Calculations on an isolated sheet of MoVSe4 with vdW-DF-cx yield a formation enthalpy of -0.59 eV/atom.

With DFT (r2SCAN), we obtain for TaVWN3 (Amm2) (at 3 GPa) a volume of 9.8 Å^3/atom.

With DFT (r2SCAN), we obtain for Nb3TaO8 (Pmmm) (under biaxial strain of +1% in the (001) plane) a maximum first-shell Ta–neighbour separation r_max of 2.070 Å and a strain along the (001) plane normal of -0.444 %.

Calculations on Nb2ZrHfO8 (P2) with DFT-LDA (remark: doubtful: it includes the strain energy of another functional's geometry) yield a formation enthalpy of -3.38 eV/atom.

With DFT (PBE), we obtain for alpha-Ti (P63/mmc) a ΘD (elastic) of 406.6 K. When it is measured, the Debye temperature is 420 K (compiled low-temperature limit).

Calculations on CdI2-type hafnium disulphide (under biaxial strain of +1.5% in the (0001) plane) with PBE0 yield a computed VBM–CBM gap of 2.54 eV. Experimentally, unstrained HfS2 (P-3m1) has a band gap of 2.0 eV (indirect).

Calculations on Zn4Cd2S3Te3 (Cm) (under biaxial strain of +1% in the (001) plane) with Stillinger-Weber (force field) yield a volume of 25.8 Å^3/atom.

With HSEsol, we obtain for CrSe2 (P-3m1) a maximum site-projected spin moment of 2.923 Bohr magnetons.

Calculations on SnSi2 (I-4m2) with hybrid DFT (HSE06) yield a computed direct gap Eg,dir of 0.868 eV.

Calculations on TaBiCa2O6 (P4/mmm) with DFT (PBE) yield a volume of 15.2 Å^3/atom.

Calculations on orthorhombic ZnGeN2 (Pna21) with DFT (PBE) yield a CBM effective mass of 0.17 m0.

With DFT-LDA, we obtain for wurtzite zinc(II) selenide (P63mc) a minimum optical phonon frequency ω_min at the Γ point (imaginary modes negative) of 47.68 cm-1.